NbRh3 (space group #221) by DFT (r2SCAN) => length of lattice vector a 3.869 Å, density 11.52 g/cm^3, average nearest-neighbour interatomic distance 2.736 Å, mean bond length at the Nb site for 12-fold coordination 2.736 Å [measured: a = 3.865 Å (diffraction)]
WMo2CrN4 (space group #187), oxygen atom occupying a nitrogen lattice site (next to 3 Mo and 3 W), 1 in 16 by DFT (r2SCAN) => length of lattice vector a 2.806 Å, c-axis lattice parameter 11.27 Å, ⟨dNN⟩ (dopant site, 6-fold coordination) 2.238 Å, volume change per atom 0.538 %
Mo6CoPt (space group #123) by DFT (r2SCAN) => length of lattice vector a 3.916 Å, c-axis lattice parameter 7.721 Å
CaInN, (100)-oriented film, about 11 Å thick (on the ordered crystal's own axes) by DFT-PBEsol => length of lattice vector a 3.622 Å, cell parameter along the b axis 8.160 Å, average nearest-neighbour interatomic distance 2.150 Å, vertical distance between the top and bottom atoms 9.531 Å